Simulation summary

[r2SCAN] HfZrWMo3 [R3m, #160], +3% equibiaxial strain in (0001), other strain components zero: density of states N(E) averaged over approximately E_F ± 0.2 eV = 0.483 states/eV per atom
[PBE] Cd5Zn3S8 [Cm, #8]: electron band mass = 0.13 m0
[MACE-MPA-0 (machine-learned potential)] PbZnTe2 [R-3m, #166]: cell volume per atom = 29 Å^3/atom
[PBEsol] ZrSe2, 2D form: mean in-plane stiffness (2D Young's modulus) = 64.36 N/m
[r2SCAN] Pb2FeNbO6 [P4/mmm, #123]: cell length a = 3.987 Å, lattice constant c = 8.081 Å, density = 8.523 g cm⁻³, avg. NN distance r_NN = 2.121 Å, shortest bond length from Fe to its first coordination sphere = 1.993 Å, first-shell Fe bond distance (max.) = 2.067 Å; vs measured: PbNb0.5Fe0.5O3 (alloy, rhombohedral perovskite, R3m): density = 8.47 g/cm³ (ceramic, 298 K, X-ray density, X-ray diffraction)
[PBE0@PBE] W2Se3Te [P3m1, #156], 8 GPa: theoretical minimum direct band gap = 2.450 eV
[PBE] Cr2PAs [P-6m2, #187], 1.5 GPa: cell volume per atom = 15 Å^3/atom
[PET-MAD-S 1.6 (machine-learned potential)] BaZrSb6 [C2/m, #12]: minimum optical phonon frequency ω_min at the Γ point (imaginary modes negative) = -61.66 cm⁻¹
[PBE+D3(BJ)] Bi8Te9 [R-3m, #166], uniaxially strained by +0.75% along [11-20]: lattice constant c = 101.8 Å, density = 8.148 g cm⁻³, avg. NN distance r_NN = 3.100 Å, shortest bond length from Bi to its first coordination sphere = 3.053 Å, first-shell Bi bond distance (max.) = 3.253 Å, mean transverse normal strain = -0.257 %; vs measured: unstrained Bi8Te9 (R-3m): a = 4.41, c = 103 Å (diffraction)
[MACE-MPA-0+D3(BJ) (machine-learned potential)] BaAl2HfO6 [Imm2, #44]: enthalpy of formation = -3.2 eV/atom
[LDA] Ga6N3AsP2 [P31m]: cell volume per atom = 15 Å^3/atom
[PW91] cubic antiperovskite Ca3SbN, +2% strain along the [110] axis, no transverse cell relaxation: strain energy per atom = 3.219 meV atom⁻¹, axial stress under uniaxial loading (tensile positive) = 2.353 GPa